Calculated properties

compound; symmetry; observed; functional; remark; result
monoclinic ScKH2As2O8; C2/c; -; HSE06 hybrid DFT; -; calculated E_g (direct) 6.27 eV
wurtzite BeO; P63mc; band gap 10.6 eV (wurtzite); HSE06 hybrid DFT; -; calculated E_g (direct) 9.57 eV
rhombohedral ScAuS2; R-3m; -; HSE06 hybrid DFT; -; calculated E_g (direct) 3.10 eV
rhombohedral NpNd6O12; R-3; -; HSE06 hybrid DFT; 4f levels left out; "calculated E_g (direct) 3.70 eV; calculated band gap including spin-orbit coupling 3.35 eV"
orthorhombic Bi2Te2S; Pnma; Bi2Te2S (R-3m): band gap 0.22 eV (polycrystal, from the Seebeck coefficient against temperature); r²SCAN+rVV10; -; calculated E_g (direct) 0.76 eV
tetragonal InKSe2; I-42d; InKSe2 (C2/c): optical gap 2.71 eV (at an unstated temperature, from a Tauc plot of absorption, on a film); r2SCAN meta-GGA; -; calculated E_g (direct) 1.87 eV
monoclinic NaInTiP2O12S; Cc; -; HSE06 hybrid DFT; -; calculated E_g (direct) 4.11 eV
orthorhombic SnCu2Se2S; Cmc21; -; HSE06 hybrid DFT; -; "calculated E_g (direct) 0.62 eV; ρ 5.36 g/cm³; energy relative to the most stable decomposition products 19 meV atom⁻¹"
orthorhombic ScP5O14; Pnma; -; HSE06 hybrid DFT; -; calculated E_g (direct) 6.56 eV
cubic C5N4; I-43m; -; HSE06 hybrid DFT; -; "calculated E_g (direct) 8.32 eV; ρ 1.18 g/cm³; energy relative to the most stable decomposition products 774 meV atom⁻¹"
KAg2AsO4; I-42m; -; HSE06 hybrid DFT; -; calculated E_g (direct) 2.78 eV
monoclinic AgTeO3; P21/m; -; r2SCAN meta-GGA; -; calculated E_g (direct) 1.85 eV